HISS gives ordered Ge0.25Si0.75 (Pmm2) an average volume per atom of 20.5 Å³/atom. DFT (r2SCAN) predicts that L12 TiPt3 (Pm-3m) (external pressure of 12 GPa) has an average volume per atom of 14.4 Å³/atom. Measurements on TiPt3 (Pm-3m) at ambient pressure find a volume of 14.80 Å³/atom (diffraction). DFT (PBEsol) gives In2Ga2AlAs2Sb3 (Cm) an average volume per atom of 28.3 Å³/atom. PET-OMAD-S (machine-learned potential) predicts that YSi2 (P6/mmm) has an average volume per atom of 18.6 Å³/atom. When YSi2 (P6/mmm) is measured, the volume is 17.53 Å³/atom (diffraction). DFT (PBEsol) gives Ti3PtN (Pm-3m) an average volume per atom of 13.3 Å³/atom. OFR2 predicts that La4PdPtSi6 (C2) has an average volume per atom of 21.4 Å³/atom. r²SCAN+rVV10 gives Mg2Co3Ga (R-3m) ((0001)-plane biaxial strain: +1%) an average volume per atom of 14.0 Å³/atom. PET-OMAD-S (machine-learned potential) predicts that RbTe (Pbam) has an average volume per atom of 37.7 Å³/atom.